Calculated properties

V5Al (Cmmm) | HSE | near-Fermi-level density of states (DOS, window half-width ≈ 0.2 eV): 0.589 states/eV per atom
Y5PdIn4 (P4/mmm) | HSEsol | near-Fermi-level density of states (DOS, window half-width ≈ 0.2 eV): 0.428 states/eV per atom
Fe4CoAl, slab model of the (110) surface, around 8 angstroms thick, outermost aluminum swapped out for tin | AM05 | near-Fermi-level density of states (DOS, window half-width ≈ 0.2 eV): 0.915 states/eV per atom | spin polarization near E_F: -35.53 % | largest local magnetic moment (spin contribution): 2.687 Bohr magnetons
Mg4RhCu (I422), (100) surface, 12.6 Å film | WC | near-Fermi-level density of states (DOS, window half-width ≈ 0.2 eV): 0.442 states/eV per atom
La2C2O(010) slab (C2/c), 4.3 Å thin film | GGA-PBEsol | near-Fermi-level density of states (DOS, window half-width ≈ 0.2 eV): 0.446 states/eV per atom
ordered Sn0.5Ge0.25Si0.25 (Ama2) | GGA-PBEsol | near-Fermi-level density of states (DOS, window half-width ≈ 0.2 eV): 0.106 states/eV per atom
FeCo3Pd2(10-10) slab (P-3m1), 9.0 Å thin film | HSEsol | near-Fermi-level density of states (DOS, window half-width ≈ 0.2 eV): 0.290 states/eV per atom | spin polarization near E_F: -17.80 % | largest local magnetic moment (spin contribution): 3.198 Bohr magnetons
Mg5In6Ga(001) slab (Immm), 6.7 Å thin film | r²SCAN | near-Fermi-level density of states (DOS, window half-width ≈ 0.2 eV): 0.567 states/eV per atom
FePt4Pd, slab model of the (101) surface, approximately 11 Å thick | HSE12s | near-Fermi-level density of states (DOS, window half-width ≈ 0.2 eV): 0.437 states/eV per atom | spin polarization near E_F: -19.97 % | largest local magnetic moment (spin contribution): 3.901 Bohr magnetons
Au4Sn2Bi3(010) slab (C2/m), 4.2 Å thin film | HSE | near-Fermi-level density of states (DOS, window half-width ≈ 0.2 eV): 0.451 states/eV per atom
ordered Hf0.5Zr1.5N(010) slab (Amm2), 3.8 Å thin film | r2SCAN+SOC | near-Fermi-level density of states (DOS, window half-width ≈ 0.2 eV): 0.827 states/eV per atom
Au2Ag3(0001) slab (R-3m), 11.8 Å thin film | GGA-PBEsol | near-Fermi-level density of states (DOS, window half-width ≈ 0.2 eV): 0.281 states/eV per atom
DyCuSb2 (P4/nmm) | WC | near-Fermi-level density of states (DOS, window half-width ≈ 0.2 eV): 4.165 states/eV per atom | spin polarization near E_F: -93.07 % | largest local magnetic moment (spin contribution): 4.690 Bohr magnetons
SrRuZnP (P4/nmm), (100) surface, 11.8 Å film | GGA-PBEsol | near-Fermi-level density of states (DOS, window half-width ≈ 0.2 eV): 0.502 states/eV per atom
NbRh2Al3 (P4/mmm), (110) surface, 4.2 Å film | r2SCAN+SOC | near-Fermi-level density of states (DOS, window half-width ≈ 0.2 eV): 0.407 states/eV per atom
SrIn8(100) slab (I4/mmm), 9.8 Å thin film | BEEF-vdW (remark: doubtful: the cells may differ in a second way, such as a distortion that only some of them made, so their differences needn't come from the stated change) | near-Fermi-level density of states (DOS, window half-width ≈ 0.2 eV): 0.473 states/eV per atom
HfZr4C5 (I4/mmm), (110) surface, 4.7 Å film | r2SCAN+SOC | near-Fermi-level density of states (DOS, window half-width ≈ 0.2 eV): 0.082 states/eV per atom
In3Te(001) slab (Pnma), 6.5 Å thin film | r²SCAN | near-Fermi-level density of states (DOS, window half-width ≈ 0.2 eV): 0.360 states/eV per atom
Ta10Nb, (001) film, about 7 Å thick ({510} on the underlying cubic axes) | r²SCAN | near-Fermi-level density of states (DOS, window half-width ≈ 0.2 eV): 0.922 states/eV per atom
Sc2CS (P63/mmc) | r²SCAN | near-Fermi-level density of states (DOS, window half-width ≈ 0.2 eV): 0.025 states/eV per atom
Y2PdGe (P21/m), (010) surface, 12.8 Å film | optB88-vdW | near-Fermi-level density of states (DOS, window half-width ≈ 0.2 eV): 0.457 states/eV per atom
Ti2Ni3Cu3(10-10) slab (R32), 3.9 Å thin film | DFT-LDA | near-Fermi-level density of states (DOS, window half-width ≈ 0.2 eV): 0.776 states/eV per atom
SrCuGe(110) slab (I41md), 7.6 Å thin film | HSEsol | near-Fermi-level density of states (DOS, window half-width ≈ 0.2 eV): 0.522 states/eV per atom
rock salt CeSb | HSE | near-Fermi-level density of states (DOS, window half-width ≈ 0.2 eV): 0.093 states/eV per atom | spin polarization near E_F: 0.16 % | largest local magnetic moment (spin contribution): 0.991 Bohr magnetons; vs lab value: ordered moment = 2.06 μB (for Ce)